| formula | space group | system | functional | result | measured |
|---|---|---|---|---|---|
| Zr3Te | I-4, tetragonal | (110) slab | r2SCAN meta-GGA | WF 3.2 eV | - |
| B2 TiRe | - | - | DFT (PBE) | average volume per atom 15 Å³/atom | volume = 15.16 Å³/atom (diffraction) |
| Li3Ba4SiP2 | R3m, rhombohedral | - | r2SCAN meta-GGA | crystallographic density D_x 3.42 g/cm^3 | - |
| Th3PoO8 | Pm-3m, cubic | - | HSE06 hybrid DFT | computed electronic band gap 3.6 eV | - |
| ErAl2Ge2 | P-3m1, trigonal | - | r2SCAN meta-GGA | heat of formation -0.5 eV atom⁻¹ | - |
| ThOs2 | Fd-3m, cubic | (311) slab | DFT (PBE) | E_surf 2.0 J/m² | - |
| LaNiSi | I4_1md, tetragonal | - | r²SCAN+rVV10 | magnetization M 0.0 μB/atom | - |
| CoBe3Al2 | R-3m | - | r2SCAN meta-GGA | average volume per atom 10 Å³/atom | - |
| ordered Ba0.5Sr0.5Ge | Pmmn, orthorhombic | - | DFT (PBE) | crystallographic density D_x 4.90 g/cm^3; signed distance to the hull of all other phases (positive above) 1 meV atom⁻¹; cohesion energy 3.36 eV atom⁻¹; N(E_F) 0.31 per eV per atom | - |
| Ta2CSe2 | P-3m1, trigonal | - | r²SCAN+rVV10 | heat of formation -0.9 eV atom⁻¹ | - |
| ZnGaF5 | C2/c, monoclinic | - | r2SCAN meta-GGA | crystallographic density D_x 4.59 g/cm^3; signed distance to the hull of all other phases (positive above) 52 meV atom⁻¹; cohesion energy 3.96 eV atom⁻¹ | - |
| Si: silicon with 1 N and 2 S added, and 4 Si removed, in charge state +1, structure eaee41 | - | - | r2SCAN meta-GGA | ΔE vs. initial structure -2.06 eV | - |
| Th2Hg | I4/mcm, tetragonal | (211) slab | DFT (PBE) | WF 3.6 eV | - |
| Zn2HfO4 | Imma, orthorhombic | - | a learned potential, which relaxed it where DFT didn't | relaxed volume (MLIP only) 11.70 Å³/atom; formation energy (MLIP relaxation, no DFT) -2.612 eV atom⁻¹; ML-predicted energy above hull at the ML-relaxed geometry 91 meV atom⁻¹ | - |
| fourfold-coordinated vacancy next to Ti and Sc in polar HfO2 at Δμ(O) = −4.5 eV | - | - | VASP (HSE06 single points, Freysoldt) | vertical excitation energy of the first trapped electron to the conduction band edge 3.51 eV | - |
| YNiCd | P-62m, hexagonal | - | r2SCAN meta-GGA | heat of formation -0.3 eV atom⁻¹ | - |